{"compound": "Ge3 S1 Se2", "space_group": "Amm2, orthorhombic", "method": "vdW-DF-C09", "density of electronic states g(E) within roughly 0.2 eV on either side of the Fermi level [states/eV per atom]": 0.076}
{"compound": "intermetallic W5Ta", "space_group": "P4/mmm, tetragonal", "method": "PBEsol", "density of electronic states g(E) within roughly 0.2 eV on either side of the Fermi level [states/eV per atom]": 0.403}
{"compound": "cesium sodium iron bromide (Cs2NaFeBr6)", "space_group": "Fm-3m, cubic", "method": "r2SCAN", "remark": "not the ground state; doubtful", "directionally averaged hole effective mass (harmonic mean) [m₀]": 1.202}
{"compound": "N", "space_group": "Immm, orthorhombic", "system": "at a pressure of 6 GPa", "method": "LDA", "remark": "doubtful: it relaxed to a cell whose proportions differ from the given one's by over 8%", "volume [Å^3/atom]": 12}
{"compound": "chromium nickel gold nitride (CrNi2AuN)", "space_group": "P4/mmm, tetragonal", "method": "r2SCAN", "remark": "not the ground state; doubtful", "enthalpy of formation [eV per atom]": -0.2}
{"compound": "barium calcium oxide (BaCa3O4)", "space_group": "Cmmm, orthorhombic", "system": "at a pressure of 6 GPa", "method": "TPSS", "theoretical E_gap [eV]": 2.8}
{"compound": "Rh3Ni3Ru2Al8", "space_group": "P4/mmm", "system": "+1% biaxial strain in the (001) plane, other dimensions held", "method": "r2SCAN", "density of electronic states g(E) within roughly 0.4 eV on either side of the Fermi level [states/eV per atom]": 0.336, "strain-induced change in total energy [meV per atom]": 3.646, "average in-plane stress (σxx + σyy)/2 (tensile > 0) [GPa]": 4.391}
{"compound": "Cd1 Cu2 Ge1 S3 Se1", "space_group": "P1, triclinic", "method": "r2SCAN", "volume [Å^3/atom]": 21}
{"compound": "Cd1 Mg7 S6 Se2", "space_group": "P3m1, trigonal", "system": "under biaxial strain of +2% in the (0001) plane", "method": "HSEsol", "theoretical smallest direct gap [eV]": 3.260}
{"compound": "iridium boride (IrB2)", "space_group": "Pmmn, orthorhombic", "method": "TASK", "589 nm reflectivity [%]": 54.17, "real part of the complex refractive index at 589 nm": 2.665, "k at 589 nm": 3.135, "real part of the complex refractive index at 193 nm": 2.173, "k at 193 nm": 1.721}
{"compound": "H2 N1 Tl1", "space_group": "P21/m, monoclinic", "method": "vdW-DF2", "directionally averaged hole effective mass (harmonic mean) [m₀]": 0.831}
{"compound": "barium arsenide (BaAs3)", "space_group": "C2/m, monoclinic", "system": "uniaxial strain ∥ [001]: +1%", "method": "r2SCAN", "density of electronic states g(E) within roughly 0.2 eV on either side of the Fermi level [states/eV per atom]": 0.058, "strain-induced change in total energy [meV per atom]": 0.377, "stress along the uniaxial loading direction (positive for tension) [GPa]": 0.470}
{"compound": "intermetallic CoPd4NiSn2", "space_group": "Amm2, orthorhombic", "method": "PBEsol", "ρ [g cm⁻³]": 11.01, "mean distance to the closest neighbouring atom [Å]": 2.701, "cell length a [Å]": 4.439, "lattice constant b [Å]": 5.507, "unit-cell parameter c [Å]": 9.634, "mean bond length between the Co site and its 12 nearest neighbours [Å]": 2.742}
{"compound": "intermetallic HfNi7", "space_group": "P-6m2, hexagonal", "method": "HSE06", "remark": "doubtful: the cell isn't fully relaxed", "theoretical E_gap [eV]": 0.0}
{"compound": "ScPdSn2", "space_group": "P4/nmm", "method": "r2SCAN", "lowest optical phonon frequency at Γ (imaginary shown as negative) [cm⁻¹]": 40.32}
{"compound": "ScGa2Al2", "space_group": "I4/mmm", "system": "on the lattice of YbGa2Al2", "method": "HSE06", "theoretical E_gap [eV]": 0.0}
{"compound": "W6Mo3Cr3C7N5", "space_group": "P1", "system": "-0.5% biaxial strain in the (001) plane", "method": "PBEsol", "theoretical E_gap [eV]": 0.0}
{"compound": "scandium germanide (Sc2Ge3)", "space_group": "Immm, orthorhombic", "method": "optB86b-vdW", "density of electronic states g(E) within roughly 0.2 eV on either side of the Fermi level [states/eV per atom]": 0.454}
{"compound": "CrPtPdNi", "space_group": "P2/m", "method": "PBEsol", "remark": "not the ground state", "total magnetic moment per atom [Bohr magnetons per atom]": 0.8}
{"compound": "C4H5BrN2O", "space_group": "P-1", "system": "-2% biaxial strain in the (001) plane", "method": "PET-MAD-S 1.6+D3(BJ) (machine-learned potential)", "volume [Å^3/atom]": 11, "experiment": "unstrained C4H5BrN2O (P-1): volume 11.53 Å³/atom (293 K, diffraction)"}
{"compound": "tungsten tantalum vanadium carbide (WTa2VC3)", "space_group": "R3m, rhombohedral", "method": "PBEsol", "enthalpy of formation [eV per atom]": -0.5}
{"compound": "mercury thallium lead bromide (HgTl2PbBr4)", "space_group": "C2/m, monoclinic", "system": "under biaxial strain of -0.5% in the (100) plane", "method": "MVS", "directionally averaged hole effective mass (harmonic mean) [m₀]": 0.468}
{"compound": "intermetallic FeCu2", "space_group": "Fmmm, orthorhombic", "system": "under biaxial strain of +0.75% in the (001) plane", "method": "PBEsol", "remark": "not the ground state", "cell length a [Å]": 3.506, "lattice constant b [Å]": 3.545, "unit-cell parameter c [Å]": 10.90, "ρ [g cm⁻³]": 8.973, "mean distance to the closest neighbouring atom [Å]": 2.493, "shortest Cu–neighbor distance in the first coordination shell [Å]": 2.493}
{"compound": "Cu2Sb-type MnAlGe", "method": "r2SCAN", "total magnetic moment per atom [Bohr magnetons per atom]": 0.8, "experiment": "saturation moment per atom 0.567 μB (Cu2Sb type, spontaneous moment)"}